rhombohedral B5AlN4P2 (space group R3), -1% biaxial strain in the (0001) plane
functional: DFT-HSE06
ε⊥ (normal to the (0001) plane): 0.570 %

FePtNi2 (space group P4/mmm)
functional: DFT (LDA)
net spin moment: 1.1 μB per atom

ZrTiO4 (space group P-421m), -1% uniaxial strain along [001]
functional: GW (G0W0 from r2SCAN)
theoretical lowest direct bandgap: 4.022 eV
measured: unstrained ZrTiO4 (alloy, Pbcn): band gap 3.65 eV (diffuse reflectance at room temperature)

InFeIr2 (space group P4/mmm), P4/mmm order with 67% unlike pairs
functional: DFT-r2SCAN
DOS near EF (about ±0.4 eV): 0.454 states/eV per atom
electron spin polarization in an energy window around EF: -38.99 %
max. atomic spin moment ms: 3.362 μ_B

rhombohedral Pt3Cu4 intermetallic (space group R3m), -1% biaxial strain in the (0001) plane
functional: DFT-PBEsol
atomic volume: 13 Å³ per atom

cyclododecasulfur (S), at 3 GPa
functional: rev-vdW-DF2
average electron effective mass: 0.45 mₑ

MoFe5 (space group P-62m)
functional: EAM (force field)
atomic volume: 12 Å³ per atom

monoclinic C12H32N2S9 (space group C2)
functional: HSE03
theoretical lowest direct bandgap: 2.955 eV

hexagonal vanadium germanide V5Ge3 (space group P63/mcm), -2% uniaxial strain along [1-100]
functional: DFT-PBEsol
net spin moment: 0.1 μB per atom

Ba2Bi2O5 (space group P21/c), -0.75% uniaxial strain along [010]
functional: SevenNet-0+D3(BJ) (machine-learned potential)
E(ε) − E(0): 0.231 meV atom⁻¹
σ_uniaxial (tensile > 0): -0.488 GPa

Sc5Sb4Se (space group Immm)
functional: mBEEF
DOS near EF (about ±0.2 eV): 0.256 states/eV per atom

AuNiSn (space group P-62m), +1.6% biaxial strain in the (11-20) plane, other dimensions held
functional: DFT-HSE06
theoretical bandgap energy: 0.0 eV